Simulation summary

[GW (G0W0@r2SCAN)] CdZn₄S₃Te₂ (space group No. 160), under 1 GPa: computed smallest direct gap = 1.508 eV
[DFT-r2SCAN] Ga₂AlNSb₂ (space group No. 156): volume = 23.1 Å³ per atom
[WC] Na₂H₂SSe (space group No. 6) (remark: doubtful): hole mass (harmonic mean over directions) = 0.697 m_e
[DFT-PBEsol] Mg₂STe (space group No. 160), +3% [11̄00]/[0001] shear strain (remark: without LO-TO splitting): highest zone-center phonon = 367 cm⁻¹
[MEAM (force field)] Mn₂Fe₂Ni (space group No. 107), +1% [001] uniaxial strain, lateral dimensions fixed (remark: without LO-TO splitting): highest zone-center phonon = 245 cm⁻¹
[MEAM (force field)] Fe₄Al₃ (space group No. 139), uniaxial strain ∥ [001]: +4.5% (remark: without LO-TO splitting): highest zone-center phonon = 348 cm⁻¹
[r2SCAN+rVV10] In₂Pd₃Zn (space group No. 123): formation energy = -0.58 eV per atom
[DFT-r2SCAN] ScAlPAs (space group No. 8): hole mass (harmonic mean over directions) = 1.238 m_e
[MACE-MPA-0 (machine-learned potential)] LiRuO3 (space group P21/m) (remark: doubtful: it relaxed to a cell whose proportions differ from the given one's by over 8%): lowest optical phonon at the zone centre (negative if imaginary) = 63.37 cm⁻¹
[DFT-HSE06] Sr2NaO2Br (space group R-3m): computed band gap = 3.39 eV
[DFT (LDA)] GeAs₂Te₄ (space group No. 166), -1.2% biaxial strain parallel to (0001): energy relative to the unstrained cell = 2.334 meV/atom, mean in-plane stress, positive in tension = -1.185 GPa
[DFT-PBEsol] tetragonal germanium monophosphide: volume = 17.5 Å³ per atom; vs measured: GeP (C2/m): volume = 20.75 Å³/atom (90 K, diffraction)
[DFT-PBEsol] NaIBr₂ (space group No. 166) (remark: without LO-TO splitting): highest zone-center phonon = 169 cm⁻¹
[DFT-HSE06] Ti₂Sn (space group No. 194), +3% (0001) biaxial strain, out-of-plane dimension fixed (remark: without LO-TO splitting): highest zone-center phonon = 291 cm⁻¹
[DFT-r2SCAN] CaZnAgIn (space group F-43m): volume = 20.9 Å³ per atom
[MACE-MPA-0 (machine-learned potential)] Hf₂Au₃ (space group No. 129): volume = 18.9 Å³ per atom